[GGA-PBEsol] γ'-MoC: crystal density = 8.749 g/cm^3, mean NN distance = 2.181 Å, unit cell dimension a = 2.893 Å, c lattice constant = 11.31 Å, average distance from the C site to its 6 nearest neighbors = 2.188 Å; vs observed: a = 2.932, c = 10.97 Å (γ', TiP type, probably stabilised by oxygen or other impurities); MoC (phase not stated): density = 9159 kg/m³, or 9.159 g/cm³
[GGA-PBEsol] V3 W1 (Fm-3m, no. 225): crystal density = 10.29 g/cm^3, mean NN distance = 2.604 Å, unit cell dimension a = 6.013 Å, average distance from the W site to its 8 nearest neighbors = 2.604 Å
[GGA-PBEsol] Ba2ZrTiO6 (Fm-3m): crystal density = 6.273 g/cm^3, mean NN distance = 2.169 Å, unit cell dimension a = 8.142 Å, average distance from the Ba site to its 4 nearest neighbors = 2.879 Å
[GGA-PBE] ordered Mg0.5Zn0.5O (P4/mmm, no. 123): crystal density = 5.101 g/cm^3, mean NN distance = 2.144 Å
[GGA-PBE] Fe3 S8 Ta3 (R-3m, no. 166): crystal density = 6.432 g/cm^3, mean NN distance = 2.287 Å, unit cell dimension a = 6.952 Å, c lattice constant = 17.89 Å, average distance from the Ta site to its 6 nearest neighbors = 2.487 Å
[r²SCAN] Ga7 Pt3 (Im-3m, no. 229): crystal density = 10.47 g/cm^3, mean NN distance = 2.580 Å, unit cell dimension a = 8.798 Å, mean distance between the Ga site and its first-shell neighbors = 2.681 Å; vs observed: a = 8.799 Å (Ir3Sn7 type (D8f))
[GGA-PBEsol] α-cristobalite SiO2 (P41212): crystal density = 2.238 g/cm^3, mean NN distance = 1.616 Å, unit cell dimension a = 5.037 Å, c lattice constant = 7.029 Å, d_min(Si–any atom) = 1.616 Å; vs observed: density = 2.3 g/cm³ (cristobalite, tetragonal), a = 4.97, c = 6.92 Å (α cristobalite)
[GGA-PBE] Hf1 O6 Si2 (C2, no. 5): crystal density = 3.766 g/cm^3, mean NN distance = 1.666 Å, unit cell dimension a = 9.901 Å, lattice parameter b = 5.011 Å, c lattice constant = 5.879 Å, ∠(a, c) of the conventional cell = 91.82 °
[GGA-PBE] In3 O6 Sc1 (R3, no. 146): crystal density = 6.273 g/cm^3, mean NN distance = 2.121 Å, unit cell dimension a = 5.508 Å, c lattice constant = 14.67 Å, average distance from the Sc site to its 6 nearest neighbors = 2.148 Å
[r²SCAN+D3(BJ)] Bi1 Cl2 Cu1 Te1 (Cmcm, no. 63): crystal density = 6.209 g/cm^3, mean NN distance = 2.713 Å, unit cell dimension a = 4.250 Å, lattice parameter b = 13.20 Å, c lattice constant = 8.981 Å, average distance from the Te site to its 2 nearest neighbors = 2.424 Å
[GGA-PBEsol] B1 In1 Sb2 (P3m1, no. 156), P = 6 GPa: crystal density = 6.992 g/cm^3, mean NN distance = 2.361 Å, minimum first-shell coordination distance d_min of Sb = 2.154 Å, distance from antimony to the furthest atom in its first coordination sphere = 2.223 Å, volume change = -13.05 %
[GGA-PBE] wurtzite InN (P6_3mc, no. 186): crystal density = 6.638 g/cm^3, mean NN distance = 2.185 Å, unit cell dimension a = 3.584 Å, c lattice constant = 5.795 Å, average distance from the In site to its 4 nearest neighbors = 2.188 Å; vs observed: density = 6.88 g/cm³, a = 3.538, c = 5.704 Å (wurtzite, 295 K, synchrotron powder XRD)
[GGA-PBEsol] Mg1 O8 Sc4 Zn1 (F-43m, no. 216): crystal density = 3.981 g/cm^3, mean NN distance = 2.044 Å, unit cell dimension a = 8.721 Å, average distance from the Sc site to its 6 nearest neighbors = 2.106 Å
[GGA-PBEsol] MgRh4O8 (R3m): crystal density = 6.176 g/cm^3, mean NN distance = 1.975 Å, unit cell dimension a = 6.036 Å, c lattice constant = 14.42 Å, mean distance between the Rh site and its first-shell neighbors = 2.001 Å
[GGA-PBEsol] La2Sn2O7 pyrochlore, (001) biaxial strain, ε = -1.5%: crystal density = 6.919 g/cm^3, mean NN distance = 2.136 Å, minimum first-shell coordination distance d_min of La = 2.304 Å, distance from lanthanum to the furthest atom in its first coordination sphere = 2.605 Å, (001) out-of-plane strain = 1.345 %
[r²SCAN] Hf1 S2 Se2 Zr1 (C2, no. 5), ordered, space group C2, 50% unlike pairs: crystal density = 4.221 g/cm^3, mean NN distance = 2.440 Å, unit cell dimension a = 8.454 Å, lattice parameter b = 10.81 Å, c lattice constant = 8.465 Å, ∠(a, c) of the conventional cell = 90.08 °
[GGA-PBE] LaFe2Si2 (I4/mmm): crystal density = 6.246 g/cm^3, mean NN distance = 2.466 Å, unit cell dimension a = 4.055 Å, c lattice constant = 9.920 Å, average distance from the Fe site to its 4 nearest neighbors = 2.282 Å; vs observed: a = 4.059, c = 10.163 Å (powder X-ray diffraction)
[GGA-PBEsol] fcc Cu: crystal density = 9.318 g/cm^3, mean NN distance = 2.521 Å, unit cell dimension a = 3.565 Å, average distance from the Cu site to its 12 nearest neighbors = 2.521 Å; vs observed: density = 8.92 g/cm³ (fcc, 298 K), a = 3.6 Å (fcc, 293 K)
[GGA-PBEsol] Sc2GaAl2P5 (Imm2): crystal density = 2.760 g/cm^3, mean NN distance = 2.401 Å, unit cell dimension a = 3.919 Å, lattice parameter b = 20.63 Å, c lattice constant = 5.483 Å, average distance from the P site to its 4 nearest neighbors = 2.440 Å
[GGA-PBEsol] Br1 Fe1 Ni1 P1 (P3m1, no. 156): crystal density = 6.563 g/cm^3, mean NN distance = 2.320 Å, unit cell dimension a = 3.272 Å, c lattice constant = 6.149 Å, average distance from the P site to its 6 nearest neighbors = 2.239 Å
[GGA-PBEsol] Al1 La2 O6 Y1 (P3m1, no. 156): crystal density = 5.931 g/cm^3, mean NN distance = 2.186 Å, unit cell dimension a = 3.699 Å, c lattice constant = 11.57 Å, average distance from the Al site to its 4 nearest neighbors = 2.053 Å
[GGA-PBE] cubic BaTiO3 (Pm-3m), -1% biaxial strain in the (001) plane: crystal density = 5.977 g/cm^3, mean NN distance = 2.169 Å, minimum first-shell coordination distance d_min of Ba = 2.823 Å, distance from barium to the furthest atom in its first coordination sphere = 2.849 Å, (001) out-of-plane strain = 0.757 %; vs observed: unstrained BaTiO3 (cubic perovskite, Pm-3m): density = 6 g/cm³
[GGA-PBE] As1 Bi1 Cd2 Te6 (P31m, no. 157): crystal density = 6.499 g/cm^3, mean NN distance = 2.889 Å, unit cell dimension a = 7.179 Å, c lattice constant = 7.294 Å, average distance from the As site to its 3 nearest neighbors = 2.666 Å
[GGA-PBEsol] O2 Pb1 Te1 Ti1 (P4mm, no. 99): crystal density = 7.211 g/cm^3, mean NN distance = 2.215 Å, unit cell dimension a = 3.870 Å, c lattice constant = 6.375 Å, mean distance between the Te site and its first-shell neighbors = 2.598 Å